{"formula": "TaBiPb2O6", "sg": "P4/mmm, tetragonal", "case": "pressure: 2 GPa", "xc": "r²SCAN", "lattice constant a [Å]": 4.214, "lattice constant c [Å]": 8.460, "density [g/cm³]": 9.951, "mean distance to the nearest neighbour [Å]": 2.221, "shortest distance from Bi to its first shell of neighbours [Å]": 2.107, "longest distance from Bi to its first shell of neighbours [Å]": 2.306}
{"formula": "TaNbCo4", "sg": "P-3m1", "case": "P-3m1 order with 62% unlike pairs", "xc": "MACE-MPA-0 (machine-learned potential)", "bulk modulus [GPa]": 216}
{"formula": "MoWTa6", "sg": "Cmmm, orthorhombic", "xc": "PBEsol+DMFT", "largest lasting moment of a d shell in the paramagnet [μB]": 0.084, "largest instantaneous moment of a d shell [μB]": 1.721, "mass enhancement of the quasiparticles": 1.014}
{"formula": "C6H5NO3", "sg": "P21/m, monoclinic", "case": "pressure: 1 GPa", "xc": "HSE06+D3(BJ)", "calculated band gap [eV]": 3.59}
{"formula": "TiGdO3", "sg": "P63/mmc, hexagonal", "xc": "PBEsol", "net magnetic moment [μB/atom]": 1.36, "experiment": "TiGdO3 (Pnma): saturation moment per atom = 1.2 μB (single crystal, magnetometry)"}
{"formula": "Au9CuAg2", "sg": "Cmmm", "case": "at 16 GPa", "xc": "HISS", "density of states within about 0.4 eV of the Fermi level [states/eV per atom]": 0.201}
{"formula": "AgRb3H4", "sg": "Imm2, orthorhombic", "xc": "N12-SX", "calculated smallest direct gap [eV]": 2.928}
{"formula": "CdBe4Se2Te3", "sg": "R3m, rhombohedral", "xc": "PET-OMat-S (machine-learned potential)", "remark": "without LO-TO splitting", "highest zone-center phonon frequency [cm-1]": 539}
{"formula": "Fe4YbBaO7", "sg": "I-4, tetragonal", "xc": "r²SCAN", "remark": "4f moments left out", "net magnetic moment [μB/atom]": 1.38}
{"formula": "tungsten(IV) sulfide", "sg": "R-3m, rhombohedral", "xc": "LDA", "density of states within about 0.2 eV of the Fermi level [states/eV per atom]": 0.392, "mean Fermi velocity [10⁵ m/s]": 4.474}
{"formula": "RuCoFeGe", "sg": "R3m, rhombohedral", "xc": "r²SCAN", "calculated band gap [eV]": 0.00}
{"formula": "Sc3CoAg2", "sg": "P4/mmm", "xc": "PET-OMat-S (machine-learned potential)", "formation energy [eV/atom]": -0.31}
{"formula": "InPdSr", "sg": "P-62m, hexagonal", "xc": "AM05", "volume [Å³/atom]": 24.2}
{"formula": "Cu2SiSe3", "sg": "P21/c, monoclinic", "case": "-0.75% isotropic strain within the (001) plane", "xc": "r²SCAN", "mean electron effective mass [m_e]": 0.17}
{"formula": "TiW3S6Se2", "sg": "R-3m", "xc": "PBEsol", "density of states within about 0.4 eV of the Fermi level [states/eV per atom]": 0.504}
{"formula": "β-copper(I) gallium oxide", "xc": "r2SCANh", "remark": "doubtful", "calculated smallest direct gap [eV]": 0.648, "experiment": "band gap = 1.47 eV (powder, diffuse reflectance absorption edge)"}